Computed values

HSE12 predicts that CoNi7 intermetallic [Fm-3m] (remark: doubtful) has a V/N of 11 Å³ per atom.

OFR2 gives SrCa2Te3 [P-3m1] a m_e* of 0.36 m_e.

MACE-MPA-0 (machine-learned potential) predicts that Sr3Sn2O7 [Cmmm] (remark: doubtful: it relaxed to a cell whose proportions differ from the given one's by over 8%) has a frequency of the lowest Γ-point optical mode (negative values denote imaginary frequencies) of -53.70 cm⁻¹.

PBEsol+DMFT gives Gd3NiAg2 intermetallic [P4/mmm] a largest long-lived d-shell local moment in the paramagnetic state of 0.063 μB, a largest instantaneous d-electron local moment of 1.028 μB and an effective mass enhancement of 1.066.

HSE06 hybrid DFT predicts that yttrium gallium nitride (Y4GaN5) [Immm] (in the unit cell of Sc4GaN5) has an average nearest-neighbor distance ⟨d_NN⟩ of 2.177 Å and an average Y-site bond length (6 nearest neighbors) of 2.243 Å.

r²SCAN+rVV10 predicts that VCoGa2 intermetallic [P4/mmm] has a DOS near E_F (about ±0.2 eV) of 0.518 states/eV per atom and an avg. Fermi velocity v_F of 3.442 10⁵ m/s.

PET-MAD-S 1.6 (machine-learned potential) predicts that strontium calcium phosphide (Sr7CaP4) [R3m] has a formation enthalpy of -1.0 eV atom⁻¹.

DFT-LDA gives AlGa3As2Sb2 [Pmm2] (remark: doubtful: it includes the strain energy of another functional's geometry) a formation enthalpy of -0.2 eV atom⁻¹.

TASK predicts that Cs3AuO [Pm-3m] has a m_e* of 0.48 m_e.

DFT (PBEsol) gives Ba2CoGa intermetallic [R3m] (under uniaxial strain of +1% in the [11-20] direction, other dimensions fixed) a DOS near E_F (about ±0.2 eV) of 1.170 states/eV per atom, a total energy per atom referenced to zero strain of 0.374 meV per atom and a uniaxial tensile stress (negative in compression) of 0.330 GPa.

rVV10 predicts that IBr3 [P-1] (under 1 GPa) has a V/N of 33 Å³ per atom.

r2SCAN meta-GGA predicts that Sn4SiGe3 [R3m] has a formation enthalpy of 0.1 eV atom⁻¹.

r2SCAN meta-GGA predicts that Zr2Mo3Al intermetallic [R-3m] (in the unit cell of Zr2V3Al) has a DOS near E_F (about ±0.2 eV) of 0.738 states/eV per atom, an orientationally averaged unscreened plasma frequency of 5.341 eV, a bare in-plane plasma frequency ω_p,ab of 5.966 eV, a ⟨ρλ⟩ (orientational average) of 9.613 10⁻¹⁶ Ω m² and an in-plane ρλ product of 7.765 10⁻¹⁶ Ω m².

HSE06 hybrid DFT gives calcium oxide (CaO2) [C2/c] (uniaxially strained by +2% along [010]) a computed band-gap energy of 5.3 eV.

HSE06 hybrid DFT predicts that strontium lead telluride (SrPb5Te6) [C2/m] has a computed minimum direct band gap of 1.572 eV.

r²SCAN+D3(BJ)-ATM gives Pd2CaGeSi [I4mm] a formation enthalpy of -0.8 eV atom⁻¹.

r²SCAN+D3(BJ) gives Cs3YNb2O8 [P-3m1] a V/N of 20 Å³ per atom.

OFR2 predicts that lithium iridium oxide (Li3IrO4) [Cmmm] (remark: not the ground state) has a V/N of 9 Å³ per atom.

LDA (VWN) predicts that CoMn intermetallic [Pm-3m] has a computed band-gap energy of 0.0 eV.

r²SCAN+SOC gives rock salt SnP [Fm-3m] a computed band-gap energy of 0.0 eV.

SCAN gives strontium tin sulfide (Sr6SnS8) [Fm-3m] a computed band-gap energy of 1.5 eV.

vdW-DF-cx gives InAl2N3 [I-4m2] a computed band-gap energy of 1.7 eV.

r²SCANh predicts that ceria (CeO2) [Fm-3m] (+1.5% [001]/[110] shear strain) has a computed minimum direct band gap of 3.205 eV. Experimentally, unstrained CeO2 (cubic fluorite, Fm-3m) has a smallest direct gap of 3.27 eV (powder, UV-vis absorption).

WC gives cesium cadmium hydride (Cs2CdH4) [I4/mmm] a hole conductivity effective mass (directional harmonic mean) of 1.146 m_e, a Hill shear modulus of 12.02 GPa, a VRH Young's modulus of 29.55 GPa, a second-order elastic constant C11 of 37.38 GPa and a second-order elastic constant C12 of 13.40 GPa.